Relaxed structures from a DFT study of Na on Ti's site in SrTiO3 (Pm-3m)

They can include metastable forms and reference structures, such as a clean host or a free molecule. Learned potentials proposed many of the starting structures, and made any amorphous part.

A periodic cell (NaO36Sr12Ti11, charge -1), relaxed in r2SCAN with forces of up to 0.18 eV/Å left:
60
Lattice="3.9067 7.8133 3.9067 3.9067 3.9067 -7.8133 -3.9067 7.8133 -3.9067" pbc="T T T"
Ti 1.883 9.684 -9.781
O 1.833 11.715 -9.763
O 0.512 12.433 -9.723
Sr 3.832 11.793 -7.864
O 2.208 5.872 -7.755
O 1.901 9.732 -7.823
O -1.808 9.827 -7.849
Sr 3.84 15.58 -7.803
Sr -0.026 11.636 -7.612
O 2.124 13.697 -7.633
O 3.887 10.141 -5.981
O 3.901 17.574 -5.988
Ti 1.808 5.897 -5.867
O 0.041 6.159 -5.9
O 2.332 7.788 -5.861
O 5.431 8.01 -5.855
Ti 5.756 9.753 -5.874
Ti 5.854 13.629 -5.859
Ti 1.939 13.67 -5.857
O 5.788 15.624 -5.86
O 0.056 9.577 -5.813
Ti -2.013 9.737 -5.842
Ti 1.982 9.741 -5.85
O 1.769 11.71 -5.786
O 2.047 15.636 -5.794
O 3.958 13.571 -5.65
O -1.999 9.829 -4.066
O 2.063 5.893 -3.958
Sr 0.005 3.909 -3.893
O -1.885 5.866 -3.923
O 2.138 9.735 -3.925
O 5.768 9.834 -3.91
Sr -0.074 11.717 -3.936
Sr 3.875 11.701 -3.923
Sr 3.837 15.669 -3.941
Sr 3.929 7.835 -3.816
Sr -0.119 7.924 -3.832
O 1.909 13.655 -3.841
O 0.178 10.023 -2.101
O 1.997 3.975 -1.988
O -0.039 5.925 -1.961
Ti 1.946 5.903 -1.959
O 1.857 7.847 -1.967
Ti 1.946 9.802 -1.956
O 5.674 11.779 -1.953
Ti 1.865 13.639 -1.967
O 1.773 15.619 -2.001
O 3.893 5.985 -1.943
Ti 5.836 9.8 -1.934
Na -1.894 9.935 -1.943
O 2.257 11.759 -1.939
O -0.013 13.45 -1.896
O 3.958 9.633 -1.832
Sr 0.015 3.925 -0.075
O 1.99 5.913 -0.029
Sr 3.887 7.817 -0.023
O 1.841 9.79 0.018
O 3.914 9.91 1.79
O 2.141 7.87 1.928
Sr 3.859 7.707 3.789

A periodic cell (NaO36Sr12Ti11, charge -1), relaxed in r2SCAN with forces of up to 0.17 eV/Å left:
60
Lattice="3.9067 7.8133 3.9067 3.9067 3.9067 -7.8133 -3.9067 7.8133 -3.9067" pbc="T T T"
O 0.013 9.923 -9.846
O 2.079 5.742 -7.802
Sr 0.037 7.808 -7.808
O 1.905 9.819 -7.807
Sr 0.126 11.739 -7.844
Sr 3.944 7.754 -7.724
Sr 3.891 11.679 -7.714
O 2.162 13.567 -7.663
Sr 3.903 15.695 -7.69
O 1.987 7.771 -5.973
O 0.011 9.641 -5.862
Ti -1.921 9.829 -5.859
O 3.859 9.904 -5.911
Ti 1.998 13.696 -5.875
O 2.092 15.628 -5.899
Ti 1.991 5.828 -5.85
O 5.69 7.971 -5.827
Ti 1.957 9.758 -5.843
Ti 5.888 9.752 -5.824
Ti 5.874 13.665 -5.837
O 5.674 15.561 -5.792
O 3.782 5.679 -5.713
O 1.795 11.693 -5.735
O 3.895 13.541 -5.636
O -1.96 9.9 -4.063
Sr -0.092 11.86 -4.084
Sr 4.022 7.744 -4.004
Sr -0.02 7.799 -4.024
Sr 0.01 3.897 -3.885
O 1.742 5.982 -3.909
O 2.033 9.553 -3.893
O 5.753 9.854 -3.875
Sr 3.939 11.695 -3.917
O 1.749 13.737 -3.864
O 2.024 17.454 -3.944
Sr -3.82 7.892 -3.844
O 2.143 3.928 -2.159
O 0.005 2.069 -2.069
O 3.848 6.058 -2.078
O -1.633 7.653 -2.082
O 1.831 11.59 -2.088
O 3.795 13.604 -2.094
Ti 1.932 5.848 -1.987
Na -1.809 9.781 -1.958
O 0.543 10.81 -2.042
Ti 1.917 13.767 -1.963
Ti -1.856 5.871 -1.949
O 1.517 7.807 -1.908
Ti 2.079 9.553 -1.943
O 3.891 9.551 -1.864
Ti 5.937 9.788 -1.925
O 1.864 15.614 -1.871
O 0.016 5.502 -1.842
O 5.665 11.677 -1.842
O -0.016 13.636 -1.807
O 2.034 5.865 -0.042
O 1.843 9.759 -0.017
O 2.049 13.495 -0.019
Sr 3.93 7.811 0.075
O 2.02 7.842 1.897

A periodic cell (NaO36Sr12Ti11, charge +1), relaxed in r2SCAN with forces of up to 0.18 eV/Å left:
60
Lattice="3.9067 7.8133 3.9067 3.9067 3.9067 -7.8133 -3.9067 7.8133 -3.9067" pbc="T T T"
Sr 0.064 11.795 -11.604
Ti 1.98 9.774 -9.685
O -0.021 9.85 -9.628
Sr -0.026 11.7 -7.863
Sr 0.035 7.814 -7.817
O 2.054 9.647 -7.794
Sr 3.97 7.752 -7.664
Sr 3.958 11.456 -7.747
Sr 3.867 15.883 -7.661
O 2.932 13.62 -7.46
O 3.77 13.534 -6.213
O -0.025 9.659 -6.087
O 3.758 5.736 -5.851
Ti 1.938 5.844 -5.855
O 1.923 7.766 -5.896
O 1.739 11.723 -5.903
O 5.68 15.548 -5.909
O 1.991 15.609 -5.929
Ti 5.892 9.748 -5.778
Ti -1.893 9.791 -5.816
Ti 1.912 9.777 -5.835
O 3.844 9.871 -5.761
Ti 1.806 13.714 -5.762
O 5.699 7.961 -5.687
Sr 3.839 7.818 -4.027
O -1.75 9.807 -4.018
Sr -0.08 11.777 -4
O 5.625 13.614 -3.965
O 1.964 13.682 -3.951
Sr -0.014 3.907 -3.892
O 1.834 5.915 -3.916
Sr -0.05 7.772 -3.948
O 1.782 9.667 -3.934
O 5.987 9.948 -3.885
Sr 3.937 11.689 -3.907
O 3.883 9.627 -2.184
O 2.103 3.902 -2.09
O 3.88 6.01 -2.132
O -0.001 5.57 -1.954
Ti 1.864 5.787 -1.988
O 1.858 11.646 -2.026
O -0.004 13.635 -2.044
O 1.861 15.623 -1.967
O -1.718 7.657 -1.877
O 1.624 7.804 -1.944
Ti 2.076 9.583 -1.931
Ti 5.862 9.793 -1.902
O 0.587 10.857 -1.888
O 5.694 11.688 -1.879
O 3.763 13.574 -1.932
Ti 1.912 13.779 -1.886
O -0.004 2.056 -1.788
Na -1.772 9.781 -1.829
O 1.959 5.794 -0.057
O 2.181 9.721 -0.053
O 5.643 9.706 -0.042
O 1.868 13.68 -0.001
Sr 3.901 7.785 0.071
O 1.974 7.855 1.875
Ti 2.075 9.77 1.944

A periodic cell (NaO78Sr26Ti25, charge -1), relaxed in r2SCAN:
130
Lattice="11.72 3.9067 0 0 11.72 -3.9067 3.9067 0 11.72" pbc="T T T"
Ti 5.841 9.69 -1.957
Ti 2.013 9.812 -1.967
O 7.765 9.987 -2.003
O 2.282 11.585 -2.046
O 9.93 11.72 -1.983
O 11.726 13.855 -2.038
O 1.729 7.779 -1.924
O 3.911 9.438 -1.905
O 11.674 9.582 -1.87
Ti 9.75 9.779 -1.944
O 5.475 11.707 -1.901
Ti 5.972 13.471 -1.928
O 7.795 13.485 -1.866
Ti 9.845 13.685 -1.949
O 1.977 2.045 -0.155
Sr 3.802 4.02 -0.202
Sr 0.062 0.083 0.025
Sr 7.819 3.886 -0.027
O 1.992 5.841 -0.028
O 9.777 5.803 0.011
O 5.7 5.946 -0.014
Sr 3.84 7.806 0.02
Sr 7.801 7.796 0.017
O 5.895 9.691 -0.011
O 1.886 9.812 -0.001
O 9.648 9.821 0.013
Sr 11.72 11.72 0.011
O 9.845 13.597 -0.004
Sr 11.744 7.771 0.055
Sr 3.851 11.682 0.089
Sr 7.851 11.689 0.071
O 5.688 3.799 1.838
O 4.42 2.999 1.873
O 7.661 5.73 1.855
O 9.735 7.798 1.896
O 1.973 7.865 1.92
O 3.891 9.825 1.893
O 11.649 9.913 1.874
O 5.911 11.715 1.874
Na 2.068 1.985 1.95
O 9.577 3.859 2.033
O 1.728 4.063 2.026
Ti 1.935 5.825 1.957
Ti 9.778 5.821 1.95
O 3.862 5.85 2.037
Ti 5.799 5.977 1.952
O 5.802 7.815 2.019
Ti 1.925 9.747 1.962
O 7.776 9.719 2.029
Ti 5.849 9.829 1.96
Ti 9.767 9.755 1.958
O 9.64 11.732 2.035
O 11.701 13.625 2.014
Ti 9.75 13.674 1.951
O 11.566 5.693 2.055
O 5.748 1.947 3.886
Sr 7.804 3.927 3.933
Sr 11.766 3.929 3.898
O 5.874 5.767 3.891
O 9.578 5.938 3.921
Sr 3.86 7.841 3.917
Sr 7.807 7.842 3.908
Sr 11.739 7.762 3.867
O 9.825 9.669 3.908
O 5.755 9.819 3.887
O 13.564 9.867 3.94
Sr 3.881 11.734 3.929
Sr 7.805 11.735 3.905
Sr 11.704 11.726 3.892
O 13.721 13.63 3.929
O 9.721 13.763 3.891
Sr 3.835 3.978 4.031
O 2.156 1.913 4.053
O 5.931 7.808 5.739
O 9.854 11.709 5.748
O 7.803 2.05 5.756
O 9.819 3.918 5.767
Ti 13.677 5.848 5.838
Ti 5.847 5.889 5.848
Ti 9.756 5.854 5.842
O 11.686 5.943 5.76
O 3.87 5.962 5.796
Ti 9.762 9.753 5.849
O 7.796 9.862 5.766
O 11.709 13.785 5.801
Ti 5.832 1.984 5.882
O 5.752 3.911 5.896
O 9.653 7.811 5.94
O 13.72 7.842 5.88
O 3.887 9.659 5.927
O 11.692 9.685 5.945
Ti 5.834 9.781 5.851
Ti 13.648 9.783 5.861
O 5.734 11.705 5.875
O 13.557 11.735 5.934
Ti 9.746 13.66 5.864
Ti 13.658 13.696 5.87
O 3.912 1.894 6.046
O 13.587 3.909 5.962
O 7.772 5.773 5.953
Sr 7.787 11.688 7.701
O 5.975 1.861 7.759
Sr 3.883 3.93 7.823
Sr 7.807 3.902 7.787
Sr 11.708 3.903 7.806
O 9.825 5.779 7.814
O 5.726 5.951 7.781
Sr 3.891 7.839 7.799
Sr 7.796 7.797 7.782
Sr 11.727 7.8 7.779
O 5.921 9.66 7.774
O 13.701 9.743 7.841
O 9.675 9.847 7.81
Sr 11.75 11.691 7.765
O 9.828 13.51 7.815
O 13.577 13.713 7.833
O 13.533 5.905 7.873
O 5.957 3.922 9.601
O 3.876 2.08 9.685
Ti 5.808 5.915 9.736
O 7.785 5.993 9.662
O 9.961 7.803 9.68
O 7.835 1.844 9.753
Ti 5.845 1.992 9.766
O 9.64 3.902 9.843
O 13.776 3.905 9.759
Ti 9.762 5.845 9.757
Ti 13.644 5.877 9.755
O 13.466 7.822 9.836
O 11.681 5.701 9.877

A periodic cell (NaO78Sr26Ti25, charge +1), relaxed in r2SCAN:
130
Lattice="11.72 3.9067 0 0 11.72 -3.9067 3.9067 0 11.72" pbc="T T T"
O 7.822 13.533 -2.124
O 1.809 7.769 -1.961
O 3.929 9.509 -1.987
Ti 5.867 9.686 -1.956
O 5.548 11.718 -1.956
O 9.896 11.723 -1.969
Ti 2.003 9.811 -1.937
Ti 9.777 9.774 -1.94
O 7.791 9.943 -1.935
O 2.227 11.602 -1.919
Ti 6.002 13.493 -1.945
Ti 9.837 13.684 -1.947
O 11.733 13.79 -1.874
Sr 3.864 3.997 -0.158
O 2.119 1.999 -0.137
Sr 7.846 3.917 0.003
O 1.942 5.824 -0.013
O 9.737 5.846 0.022
O 5.825 5.895 -0.029
Sr 3.878 7.79 0.001
Sr 7.832 7.824 0.023
O 2.018 9.727 0.012
O 5.832 9.721 -0.017
O 9.769 9.784 0.001
Sr 3.957 11.481 0.043
Sr 7.888 11.679 0.031
Sr 11.749 11.709 0.002
O 9.647 13.657 -0.005
Sr 0.092 0.076 0.084
Sr 11.799 7.781 0.097
O 11.703 13.619 1.848
O 5.76 3.838 1.903
O 7.698 5.749 1.921
O 3.897 5.87 1.935
O 5.83 7.836 1.943
O 9.764 7.813 1.93
O 7.802 9.735 1.916
O 5.909 11.727 1.901
O 4.492 3.048 1.984
O 9.652 3.88 1.997
Ti 1.96 5.838 1.976
Ti 9.82 5.842 2.013
Ti 5.844 6.001 1.959
O 1.985 7.868 1.954
Ti 1.96 9.739 1.967
O 3.904 9.834 2.021
Ti 5.893 9.832 1.975
Ti 9.782 9.772 1.953
O 11.676 9.909 1.97
O 9.649 11.742 1.975
Ti 9.82 13.671 1.974
Na 2.159 2.001 2.065
O 1.786 4.067 2.147
O 11.626 5.742 2.084
O 6.051 1.897 3.857
Sr 7.827 3.949 3.921
Sr 11.701 3.858 3.918
O 5.835 5.896 3.898
O 9.612 5.91 3.916
Sr 7.804 7.843 3.917
Sr 3.881 7.865 3.916
Sr 11.658 7.892 3.892
O 9.725 9.732 3.904
O 5.908 9.77 3.886
Sr 7.827 11.703 3.904
Sr 11.73 11.73 3.914
O 9.907 13.71 3.886
O 13.586 13.682 3.917
Sr 3.877 4.191 4.022
O 13.693 9.92 3.957
Sr 3.896 11.694 3.951
O 2.936 1.942 4.26
O 3.8 1.908 5.487
O 11.735 5.943 5.633
Ti 5.975 2.001 5.832
O 5.779 3.919 5.796
O 9.83 3.921 5.807
O 5.935 7.823 5.835
O 13.686 7.829 5.829
O 3.904 9.693 5.774
O 11.703 9.731 5.845
O 5.778 11.719 5.808
O 9.819 11.72 5.795
O 13.562 3.943 5.853
O 7.804 5.799 5.905
Ti 5.842 5.905 5.879
Ti 9.711 5.865 5.861
O 3.893 5.958 5.907
O 9.708 7.819 5.891
Ti 5.836 9.789 5.865
O 7.804 9.838 5.888
Ti 9.747 9.772 5.863
Ti 13.644 9.802 5.877
O 13.59 11.754 5.941
Ti 9.747 13.659 5.874
Ti 13.671 13.703 5.895
O 7.798 2.055 6.005
Ti 13.545 5.864 5.977
O 11.713 13.764 5.959
O 5.539 1.934 7.653
Sr 7.777 11.682 7.743
Sr 7.834 3.948 7.825
O 9.847 5.836 7.78
O 5.846 5.885 7.788
O 13.721 5.891 7.796
Sr 3.91 7.841 7.811
Sr 7.797 7.809 7.803
Sr 11.71 7.853 7.826
O 5.807 9.76 7.794
O 9.792 9.809 7.808
O 13.63 9.752 7.83
Sr 11.746 11.685 7.759
O 9.627 13.588 7.783
O 13.785 13.733 7.823
Sr 11.708 3.866 7.873
Sr 3.912 3.951 7.851
O 7.807 1.89 9.511
O 5.953 3.913 9.64
O 7.826 5.972 9.716
O 9.946 7.804 9.712
Ti 5.868 1.985 9.783
O 3.885 2.068 9.842
O 9.675 3.905 9.773
O 13.762 3.925 9.752
O 3.889 5.721 9.755
O 11.732 5.731 9.764
Ti 9.798 5.847 9.774
Ti 5.841 5.899 9.754
O 13.516 7.814 9.777
Ti 13.692 5.881 9.858

A periodic cell (NaO36Sr12Ti11, charge +1), relaxed in HSE06 with forces of up to 0.22 eV/Å left:
60
Lattice="3.9067 7.8133 3.9067 3.9067 3.9067 -7.8133 -3.9067 7.8133 -3.9067" pbc="T T T"
Sr 0.046 11.787 -11.595
Ti 1.98 9.78 -9.669
O -0.027 9.834 -9.645
Sr -0.04 11.679 -7.852
Sr 0.049 7.823 -7.809
O 2.04 9.652 -7.796
Sr 3.954 7.764 -7.664
Sr 3.971 11.457 -7.739
Sr 3.881 15.86 -7.651
O 2.91 13.613 -7.437
O 3.738 13.551 -6.235
O -0.025 9.672 -6.08
O 1.902 7.766 -5.893
O 1.746 11.716 -5.894
O 5.701 15.535 -5.908
O 1.974 15.607 -5.922
O 3.729 5.743 -5.85
Ti 1.942 5.85 -5.849
Ti 5.906 9.745 -5.77
Ti -1.874 9.789 -5.814
Ti 1.923 9.789 -5.817
O 3.838 9.864 -5.777
O 5.698 7.985 -5.723
Ti 1.795 13.72 -5.744
Sr 3.836 7.836 -4.03
O -1.761 9.801 -4.048
Sr -0.076 11.784 -3.989
O 5.637 13.623 -3.967
O 1.947 13.682 -3.954
Sr -0.01 3.906 -3.893
O 1.823 5.899 -3.916
Sr -0.025 7.767 -3.948
O 1.796 9.666 -3.938
O 5.973 9.917 -3.891
Sr 3.952 11.687 -3.909
O 3.887 5.989 -2.152
O 3.886 9.644 -2.172
O 2.082 3.905 -2.076
O 0.001 5.594 -1.959
Ti 1.856 5.783 -1.986
O 1.646 7.817 -1.953
O 1.839 11.631 -2.025
O -0.002 13.66 -2.027
O 1.884 15.617 -1.968
O -1.746 7.639 -1.881
Ti 2.098 9.582 -1.92
Ti 5.866 9.796 -1.892
O 0.615 10.856 -1.891
O 5.708 11.684 -1.893
O 3.749 13.567 -1.94
Ti 1.919 13.79 -1.874
O -0.002 2.031 -1.803
Na -1.785 9.786 -1.846
O 1.97 5.81 -0.075
O 2.181 9.711 -0.056
O 5.66 9.714 -0.055
O 1.874 13.678 -0.008
Sr 3.901 7.792 0.086
O 1.952 7.864 1.884
Ti 2.097 9.767 1.949

A periodic cell (NaO36Sr12Ti11, charge -1), relaxed in HSE06 with forces of up to 0.11 eV/Å left:
60
Lattice="3.9067 7.8133 3.9067 3.9067 3.9067 -7.8133 -3.9067 7.8133 -3.9067" pbc="T T T"
O 0.004 9.911 -9.831
O 2.052 5.752 -7.804
Sr 0.048 7.809 -7.816
O 1.917 9.809 -7.811
Sr 0.12 11.736 -7.837
Sr 3.928 7.768 -7.732
Sr 3.905 11.667 -7.701
O 2.133 13.564 -7.652
Sr 3.916 15.705 -7.683
O 1.98 7.77 -5.957
Ti 1.998 5.828 -5.852
O 0.011 9.645 -5.875
O 3.852 9.905 -5.9
Ti 2.008 13.702 -5.884
O 2.09 15.628 -5.896
O 5.685 7.985 -5.823
Ti 5.884 9.742 -5.817
Ti -1.918 9.834 -5.846
Ti 1.957 9.762 -5.842
O 5.688 15.551 -5.802
O 3.763 5.676 -5.73
O 1.798 11.69 -5.735
O 3.894 13.547 -5.665
O -1.951 9.892 -4.076
Sr -0.074 11.869 -4.074
Sr 4.018 7.741 -4
Sr -0.004 7.777 -4.026
Sr 0.01 3.902 -3.877
O 1.763 5.972 -3.907
Sr -3.844 7.88 -3.856
O 2.018 9.558 -3.9
O 5.772 9.852 -3.874
Sr 3.95 11.707 -3.93
O 1.773 13.727 -3.856
O 2.006 17.471 -3.949
O 0.007 2.057 -2.055
O 2.135 3.932 -2.137
O 3.841 6.048 -2.056
O -1.646 7.64 -2.075
O 1.804 11.574 -2.078
O 3.784 13.602 -2.068
Ti 1.937 5.843 -1.986
Ti -1.849 5.878 -1.951
Na -1.81 9.784 -1.959
O 0.558 10.811 -2.032
Ti 1.919 13.786 -1.964
O 0.014 5.523 -1.862
O 1.541 7.814 -1.911
Ti 2.085 9.552 -1.946
O 3.882 9.563 -1.885
Ti 5.945 9.791 -1.916
O 5.67 11.674 -1.853
O 1.875 15.613 -1.877
O -0.023 13.651 -1.835
O 2.015 5.862 -0.047
O 1.866 9.745 -0.021
O 2.021 13.503 -0.02
Sr 3.937 7.804 0.069
O 2.016 7.847 1.903
Ti 1.974 9.757 1.973

A periodic cell (NaO36Sr12Ti11, charge +1), relaxed in DD-RSH-CAM:
60
Lattice="3.9067 7.8133 3.9067 3.9067 3.9067 -7.8133 -3.9067 7.8133 -3.9067" pbc="T T T"
Sr 0.049 11.785 -11.59
O -0.027 9.822 -9.658
Ti 1.983 9.777 -9.677
Sr 0.058 7.827 -7.802
O 2.028 9.657 -7.799
Sr -0.046 11.67 -7.846
Sr 3.953 7.764 -7.67
Sr 3.965 11.463 -7.74
Sr 3.879 15.851 -7.658
O 2.901 13.614 -7.412
O 3.729 13.56 -6.222
O -0.022 9.683 -6.062
O 3.715 5.756 -5.852
O 1.899 7.77 -5.889
O 1.755 11.713 -5.874
O 5.712 15.534 -5.914
O 1.969 15.606 -5.905
Ti 1.933 5.849 -5.848
Ti 5.904 9.75 -5.774
Ti -1.878 9.788 -5.816
Ti 1.919 9.787 -5.823
O 3.837 9.858 -5.789
O 5.711 7.991 -5.738
Ti 1.789 13.714 -5.738
O -1.774 9.799 -4.053
Sr -0.027 7.763 -3.954
Sr 3.841 7.837 -4.035
Sr -0.09 11.779 -3.983
O 5.644 13.626 -3.972
Sr -0.004 3.913 -3.889
O 1.819 5.895 -3.917
O 1.82 9.66 -3.937
O 5.959 9.904 -3.891
Sr 3.96 11.684 -3.913
O 1.928 13.679 -3.947
O 3.893 9.646 -2.154
O 2.069 3.906 -2.07
O 3.886 5.977 -2.15
O 0.001 5.617 -1.955
Ti 1.86 5.78 -1.987
O 1.667 7.816 -1.958
O 1.852 11.629 -2.02
O -0.003 13.669 -2.017
O 1.894 15.619 -1.974
O -1.768 7.634 -1.886
Ti 2.107 9.584 -1.924
Na -1.824 9.782 -1.861
Ti 5.866 9.789 -1.898
O 0.64 10.855 -1.894
O 5.717 11.683 -1.903
O 3.752 13.569 -1.948
Ti 1.918 13.797 -1.877
O -0.001 2.018 -1.823
O 1.972 5.822 -0.078
O 2.178 9.705 -0.054
O 5.688 9.727 -0.053
O 1.879 13.672 -0.013
Sr 3.906 7.8 0.095
O 1.941 7.863 1.889
Ti 2.105 9.765 1.948

A periodic cell (NaO36Sr12Ti11, charge -1), relaxed in DD-RSH-CAM:
60
Lattice="3.9067 7.8133 3.9067 3.9067 3.9067 -7.8133 -3.9067 7.8133 -3.9067" pbc="T T T"
O -0.001 9.893 -9.816
Sr 0.056 7.814 -7.824
O 1.924 9.794 -7.807
Sr 0.122 11.74 -7.837
Sr 3.937 7.771 -7.731
Sr 3.898 11.663 -7.705
Sr 3.908 15.708 -7.687
O 2.103 13.571 -7.64
Ti 1.982 5.828 -5.851
O 1.97 7.772 -5.948
O 0.012 9.655 -5.883
Ti -1.915 9.829 -5.851
O 3.855 9.896 -5.894
Ti 2.009 13.699 -5.876
O 2.079 15.626 -5.886
O 5.7 7.998 -5.826
Ti 5.886 9.75 -5.816
Ti 1.956 9.76 -5.838
O 5.704 15.55 -5.821
O 3.741 5.688 -5.743
O 1.81 11.686 -5.74
O 3.896 13.556 -5.688
O -1.944 9.879 -4.088
Sr -0.073 11.865 -4.065
Sr 4.023 7.733 -4.005
Sr -0.007 7.772 -4.017
O 1.992 17.488 -3.952
Sr 0.014 3.904 -3.873
O 1.771 5.956 -3.903
O 2.01 9.565 -3.899
O 5.79 9.845 -3.877
Sr 3.955 11.714 -3.938
O 5.936 13.58 -3.9
O 1.79 13.718 -3.855
Sr -3.845 7.884 -3.848
O 2.118 3.929 -2.12
O -1.671 7.627 -2.063
O 1.826 11.573 -2.06
O 0.004 2.047 -2.041
Ti 1.936 5.838 -1.982
O 3.84 6.031 -2.042
Ti 2.101 9.554 -1.952
Na -1.851 9.78 -1.959
O 0.594 10.815 -2.022
O 3.784 13.607 -2.049
Ti 1.92 13.791 -1.966
O 0.012 5.543 -1.876
Ti -1.854 5.87 -1.949
O 1.571 7.813 -1.915
O 3.891 9.567 -1.899
Ti 5.939 9.79 -1.916
O 5.676 11.674 -1.87
O -0.016 13.662 -1.859
O 1.884 15.613 -1.891
O 2.002 5.863 -0.046
O 1.89 9.73 -0.024
O 2.005 13.519 -0.023
Sr 3.936 7.802 0.07
O 2.003 7.849 1.915
Ti 1.976 9.755 1.968
